[GGA-PBE] FeCoSi4 (R-3m): near-Fermi-level density of states (DOS, window half-width ≈ 0.2 eV) = 0.599 states/eV per atom
[GGA-PBE] ScLaBiAlO6 (R3) (remark: doubtful): harmonic average of the effective mass of holes over crystal directions = 3.520 m0
[MACE-MPA-0 (machine-learned potential)] GeAl2HfO6 (P4/mmm): volume = 10.0 Å^3/atom
[PET-OMat-S (machine-learned potential)] TaWCo6 (P4/mmm): formation energy per atom = -0.15 eV/atom
[PET-OMat-S (machine-learned potential)] SrTi2Si2 (P-3m1): Hill-averaged shear modulus GH = 16.42 GPa, aggregate Young's modulus Y (VRH) = 44.93 GPa, elastic stiffness coefficient c11 = 76.70 GPa, elastic stiffness coefficient c12 = 60.05 GPa, elastic stiffness coefficient c13 = 39.13 GPa, elastic stiffness coefficient c33 = 83.38 GPa
[GGA-PBEsol] ZrGe4SiN8 (R3m): incompressibility = 229 GPa
[vdW-DF] ReSTe (P63mc) (remark: without LO-TO splitting): top zone-centre optical mode = 345 1/cm
[PBE+D3] Cd4SSe3 (Cm) (remark: doubtful: it includes the strain energy of another functional's geometry): formation energy per atom = -0.63 eV/atom
[GGA-PBE] CdZnSSe (Pmm2), biaxial ε∥ = -0.8%, (001) plane: maximum distance from S to its first-shell neighbors = 2.563 Å, strain along the (001) plane normal = 0.987 %
[MACE-MPA-0 (machine-learned potential)] cubic perovskite KNiF3 (Pm-3m), biaxial ε∥ = +1.5%, (001) plane (remark: not the ground state): volume = 13.8 Å^3/atom
[r²SCAN] zinc-blende InP (F-43m): volume = 25.7 Å^3/atom; vs experimental value: volume 25.27 Å³/atom (diffraction)
[GGA-PBEsol] ZrSi3O8 (Cm): computed smallest valence-to-conduction band gap at the same k-point = 4.204 eV
[CHGNet 0.3.0 (machine-learned potential)] rutile VO2, biaxial ε∥ = +1.5%, (110) plane (remark: doubtful: it relaxed to a cell whose proportions differ from the given one's by over 8%): volume = 10.5 Å^3/atom; vs experimental value: unstrained VO2 (P42/mnm): volume 9.77 Å³/atom (diffraction)
[GGA-PBE] bcc Fe (Im-3m): net magnetization = 2.09 Bohr magnetons per atom; vs experimental value: saturation moment per atom 2.22 μB (from saturation magnetisation)
[GGA-PBE] Hf3TiO8 (P-4m2), at 16 GPa: lattice parameter along the a axis = 3.489 Å, c lattice constant = 10.07 Å, density ρ = 9.630 g/cm^3, average nearest-neighbor distance = 2.022 Å, shortest bond length from Hf to its first coordination sphere = 2.029 Å, maximum distance from Hf to its first-shell neighbors = 2.040 Å
[LDA] tetragonal SnO, biaxial ε∥ = -1.5%, (001) plane (remark: without LO-TO splitting): top zone-centre optical mode = 494 1/cm
[GGA-PBE] SrCuOS (Pmmm): lattice parameter along the a axis = 3.897 Å, lattice parameter b = 4.295 Å, c lattice constant = 4.415 Å, density ρ = 4.476 g/cm^3, average nearest-neighbor distance = 2.351 Å
[GGA-PBEsol] Pd (Fm-3m), biaxial ε∥ = +1%, (001) plane: near-Fermi-level density of states (DOS, window half-width ≈ 0.2 eV) = 2.118 states/eV per atom, average band velocity magnitude at EF = 2.971 10⁵ m/s, E_strain = 1.327 meV/atom, avg. in-plane stress (+ = tension) = 1.405 GPa
[RPBE] LaScTiBiO6 (Pm), at 2 GPa: volume = 14.8 Å^3/atom
[GW (G0W0@LDA)] B3PAsSb (P3m1): computed smallest valence-to-conduction band gap at the same k-point = 2.038 eV
[GGA-PBEsol] Si5GeP8 (Pm): density ρ = 2.756 g/cm^3, average nearest-neighbor distance = 2.237 Å, lattice parameter along the a axis = 9.467 Å, lattice parameter b = 3.557 Å, c lattice constant = 9.472 Å, conventional unit cell angle β = 119.5 °
[PET-OMat-S+D3(BJ) (machine-learned potential)] InGa5Al2As8 (Cm): incompressibility = 65 GPa
[SCAN] TaN (P63/mmc): near-Fermi-level density of states (DOS, window half-width ≈ 0.2 eV) = 0.217 states/eV per atom
[HSE] VOBr, sheet, +0.75% biaxial strain in its plane: computed band gap = 2.47 eV